Q: What does BEEF-vdW give for a neutral Bi vacancy in La4BiAs2Te (P2/m) (32-atom cell, from the pure elements) (remark: doubtful: it includes the strain energy of another functional's geometry)?
A: The ΔEf is 2.77 eV.

Task: estimate the vdW-DF3-opt2 result for Pt₅Cu(1 1 0) surface (P4/mmm) (thickness t = 7.8 Å) (remark: doubtful: it includes the strain energy of another functional's geometry).
Answer: E_surf 2.20 J/m2

Task: estimate the PBEsol+SOC result for TaMo₄CN₄ (P3m1).
Answer: density of states within about 0.4 eV of the Fermi energy 0.397 states/eV per atom

Task: estimate the LDA result for a neutral Y vacancy (site 1 of 2) in Y2H2ClI3 (P3m1) (32-atom cell, from the pure elements) (remark: doubtful: it includes the strain energy of another functional's geometry).
Answer: ΔEf 8.95 eV

Task: estimate the r2SCAN result for ordered CsK₀.₅Na₀.₅AuAs (Pm) (remark: doubtful: the cell and its end members may not have kept one structure).
Answer: energy of mixing ΔE_mix (reference states: K₃NaAu₂As₂ and Cs₃NaAu₂As₂, both in space group Pm) 17.47 meV atom⁻¹

Task: estimate the SG4 result for Cr3C2 (R-3c).
Answer: density of states within about 0.2 eV of the Fermi energy 1.162 states/eV per atom

Q: What does v2-sregTM give for ZrAu₂Al₂(1 0 0) surface (P4/nmm) (thickness t = 4.1 Å)?
A: The density of states within about 0.2 eV of the Fermi energy is 0.771 states/eV per atom.

Task: estimate the MACE-MPA-0 (machine-learned potential) result for BiTaO4 (P-1).
Answer: ΔHf -2.43 eV atom⁻¹

Task: estimate the r2SCAN result for LaCu₂SnSb (P4/nmm).
Answer: density of states within about 0.2 eV of the Fermi energy 0.124 states/eV per atom

Task: estimate the rVV10 result for UAsS(0 0 1) surface (P4/nmm) (thickness t = 7.9 Å).
Answer: workfunction 4.17 eV

Task: estimate the PBEsol result for Na₃NbSe₄(0 0 1) surface (I4̄3m) (thickness t = 11.0 Å).
Answer: E_vac − E_CBM 4.36 eV

When FePd3 (Pm-3m) is measured, the formation enthalpy is -63.99 kJ/mol (high-temperature direct synthesis calorimetry).
Task: estimate the PBEsol result for FePd₃ (I4/mmm).
Answer: ΔHf -0.08 eV atom⁻¹

Task: estimate the HISS+SOC result for ZrIrSi(1 0 0) surface (Pnma) (thickness t = 9.8 Å) (remark: doubtful: it includes the strain energy of another functional's geometry).
Answer: E_surf 2.73 J/m2

Q: What does r2SCAN give for RhPt₄ (R3̄m)?
A: The density of states within about 0.2 eV of the Fermi energy is 1.739 states/eV per atom.

Q: What does r²SCAN+rVV10 give for a neutral Pt vacancy (next to 6 Ag and 6 Pt) in Pt7Ag5 (C2/m) (36-atom cell)?
A: The density of states within about 0.4 eV of the Fermi energy is 0.641 states/eV per atom.

Q: What does PET-MAD-S 1.6 (machine-learned potential) give for Sc₂Ge₂Te₅ (Cm)?
A: The lowest zone-center optical phonon frequency (negative if imaginary) is -64.87 cm⁻¹.